Simulation summary

| formula | symmetry | experiment | functional | mean atomic volume at T = 300 K from a machine-learned force field with lattice vibrations [Å³/atom] |
|---|---|---|---|---|
| Fe$_{2}$O$_{3}$ | C2 | Fe2O3 (R-3c): volume = 10.06 Å³/atom (diffraction) | a learned potential, at 300 K with vibrations, on a structure that the potential relaxed and DFT didn't | 10.78 |
| Mg2CdF6 | P-31m | - | a learned potential, at 300 K with vibrations, on a structure that the potential relaxed and DFT didn't | 12.13 |
| GdMgAg$_{2}$ | Fm-3m | - | a learned potential, at 300 K with vibrations, on a structure that the potential relaxed and DFT didn't | 21.51 |
| LiTcO$_{4}$ | Fd-3m | - | a learned potential, at 300 K with vibrations, on a structure that the potential relaxed and DFT didn't | 13.47 |
| ordered RbI$_{0.75}$Br$_{0.25}$ | Pm-3m | - | a learned potential, at 300 K with vibrations, on a structure that the potential relaxed and DFT didn't | 47.66 |
| Sm$_{2}$WSiO$_{8}$ | I-4m2 | - | a learned potential, at 300 K with vibrations, on a structure that the potential relaxed and DFT didn't | 13.95 |
| L21 Co$_{2}$TiGa | - | volume = 12.47 Å³/atom (diffraction) | a learned potential, at 300 K with vibrations, on a structure that the potential relaxed and DFT didn't | 12.36 |
| Sr$_{2}$Cr(BO$_{3}$)$_{2}$ | C2/m | - | a learned potential, at 300 K with vibrations, on a structure that the potential relaxed and DFT didn't | 11.88 |
| SiP$_{2}$ | Pmc2$_{1}$ | SiP2 (Pa-3): volume = 15.36 Å³/atom (diffraction) | a learned potential, at 300 K with vibrations, on a structure that the potential relaxed and DFT didn't | 20.91 |
| β-Fe$_{2}$Mo$_{3}$O$_{12}$ | - | - | a learned potential, at 300 K with vibrations, on a structure that the potential relaxed and DFT didn't | 16.33 |
| Cs2Rb2OBr2 | I4/mmm | - | a learned potential, at 300 K with vibrations, on a structure that the potential relaxed and DFT didn't | 38.45 |